First-principles data

Ag6SiCrO8 (space group R3) / PET-OMat-S (machine-learned potential) / elastic stiffness constant C11 46.64 GPa / elastic stiffness constant C12 35.54 GPa / elastic stiffness constant C13 48.11 GPa / elastic stiffness constant C33 84.25 GPa / elastic stiffness constant C44 -10.96 GPa
BiAuInAg9 (space group P3m1, #156) / DFT (r2SCAN) (remark: doubtful: it includes the strain energy of another functional's geometry) / heat of formation 0.01 eV/atom
Cr4TiC5 (space group R-3m, #166) / MS2 (remark: doubtful: it includes the strain energy of another functional's geometry) / heat of formation 0.01 eV/atom
ordered Mg0.2Zn0.8O (space group R3m, #160) / hybrid DFT (HSE06) / calculated smallest direct gap 2.708 eV [lab value: Mg0.2Zn0.8O (alloy, Fm-3m): smallest direct gap 4.73 eV (film, abstract says band gap)]
ZrO2 (space group Pca2_1, #29), +0.5% (001) biaxial strain / rigid-ion Morse (force field) / volume per atom 11.5 Å^3/atom [lab value: unstrained ZrO2 (Pca21): volume 11.28 Å³/atom (diffraction)]
rutile TiO2 (space group P42/mnm), -0.8% uniaxial strain along [001] / DFT (PBE) / calculated Eg 1.85 eV [lab value: unstrained TiO2 (rutile, P42/mnm): band gap 3.0 eV]
ordered SnS0.5Se0.5 (space group P4/mmm, #123) / DFT (PBE) / elastic stiffness constant C44 18.90 GPa
TiSiC2 (space group R3m, #160), +1% (0001) biaxial strain / optB88-vdW / harmonic average of the effective mass of holes over crystal directions 1.395 m₀ / strain energy per atom 2.792 meV per atom / avg. in-plane stress (+ = tension) 3.642 GPa